Calculated properties

DFT (PBEsol) gives NiZnSe2 (space group R-3m) a volume of 16.5 Å³ per atom.
PET-OMAD-S (machine-learned potential) gives Ir3AgCu4Al8 (space group Cm) ((100) in-plane biaxial strain of +1%) a volume of 14.9 Å³ per atom.
DFT (PBE) predicts that ordered Si0.125Ge0.875 (space group Cm) (at 2 GPa) has a volume of 22.8 Å³ per atom.
PET-MAD-S 1.6 (machine-learned potential) predicts that Cu2GaBS4 (space group I-4) has a volume of 16.3 Å³ per atom.
r2SCAN+rVV10 gives RuCo2NiSi8 (space group Pmmm) a volume of 13.1 Å³ per atom.
MACE-MPA-0 (machine-learned potential) gives ordered Zr0.5Ti0.5Si (space group Pmn21) ((001) in-plane biaxial strain of +0.5%) a volume of 16.3 Å³ per atom.
DFT (PBE) gives akimotoite (magnesium metasilicate) a volume of 9.0 Å³ per atom. In experiments on it, the volume is 8.75 Å³/atom (diffraction).
DFT (PBEsol) gives IrPt3Ni4Si8 (space group Pm) (-0.8% axial strain in the [100] direction) a volume of 13.3 Å³ per atom.
MS2 gives AlBN2 (space group R3m) a volume of 8.2 Å³ per atom.
MACE-MPA-0 (machine-learned potential) predicts that niobium metal has a volume of 18.2 Å³ per atom. In the lab, it shows a volume of 17.98 Å³/atom (diffraction).
GFN1-xTB (tight binding) predicts that In4AlGa3P6As2 (space group Pm) ((001) in-plane biaxial strain of -2.4%) has a volume of 23.5 Å³ per atom.
PW91 gives MoAg (space group P-6m2) a volume of 16.6 Å³ per atom.
MACE-MPA-0 (machine-learned potential) predicts that IrPdGeSi (space group Pm) ((100) in-plane biaxial strain of -2.4%) has a volume of 15.0 Å³ per atom.
MACE-MPA-0 (machine-learned potential) predicts that Fe2RuPd (space group P4/mmm) (remark: not the ground state) has a volume of 13.5 Å³ per atom.
DFT (PBEsol) predicts that HfZr2VN4 (space group Pmm2) has a volume of 11.0 Å³ per atom.
DFT (PBE) gives MnSe (space group P63/mmc) (+1.5% biaxial strain in the (10-10) plane) a volume of 19.4 Å³ per atom. When unstrained MnSe (P63mc) is measured, the volume is 24.70 Å³/atom (diffraction).
PET-OMat-S+D3(BJ) (machine-learned potential) gives calcium boride (space group Pm-3m) ((110) in-plane biaxial strain of +2.4%) a volume of 10.2 Å³ per atom. In experiments on unstrained CaB6 (Pm-3m), the volume is 10.17 Å³/atom (diffraction).
DFT (PBE) gives CuGaW2O8 (space group P2) (-4.5% biaxial strain in the (001) plane) a volume of 10.5 Å³ per atom.
DFT (PBE) predicts that Zr2In3Al3 (space group P-4m2) (+3% uniaxial strain along [001]) has a volume of 20.1 Å³ per atom.
DFT (PBE) predicts that CuPt-ordered GaP0.5As0.5 has a volume of 22.2 Å³ per atom.
MACE-MPA-0 (machine-learned potential) predicts that MnRuPtCo (space group P4mm) (remark: not the ground state) has a volume of 13.6 Å³ per atom.
DFT (LDA) gives PbCdI4 (space group P3m1) ((0001) in-plane biaxial strain of +3.6%) a volume of 37.9 Å³ per atom.
spline MEAM (force field) gives body-centered cubic tantalum metal (at 2 GPa) a volume of 18.2 Å³ per atom. In the lab, Ta (Im-3m) at ambient pressure shows a volume of 18.01 Å³/atom (diffraction).
MACE-MPA-0 (machine-learned potential) predicts that β-gallium(III) nitride ((001) in-plane biaxial strain of +1.6%) has a volume of 11.8 Å³ per atom. As measured, unstrained GaN (P63mc) has a volume of 11.52 Å³/atom (diffraction).
rigid-ion Morse (force field) gives Sr2TiSnO6 (space group P4/mmm) (at 4 GPa) a volume of 12.5 Å³ per atom.
MACE-MPA-0 (machine-learned potential) gives Sr2Zr2OSe5 (space group Amm2) a volume of 27.2 Å³ per atom.
revPBE gives CdHgSSe (space group R3m) ((0001) in-plane biaxial strain of -1%) a volume of 28.1 Å³ per atom.
DFT (PBE) predicts that CrRuPt2Cd2 (space group R3m) (remark: doubtful) has a volume of 19.9 Å³ per atom.
GFN1-xTB (tight binding) predicts that NbMo3Se8 (space group Pmm2) (-0.75% biaxial strain in the (001) plane) (remark: doubtful: it relaxed to a cell whose proportions differ from the given one's by over 8%) has a volume of 19.0 Å³ per atom.
SevenNet-0 (machine-learned potential) predicts that ordered Ge0.5Sn0.5O2 (space group P21/m) has a volume of 12.6 Å³ per atom.
PET-OMat-S (machine-learned potential) gives La2Co3 (space group Cmce) a volume of 19.1 Å³ per atom. Experimentally, it has a volume of 19.59 Å³/atom (diffraction).
DFT (PBEsol) gives K2NaNb3O9 (space group P3m1) a volume of 12.7 Å³ per atom.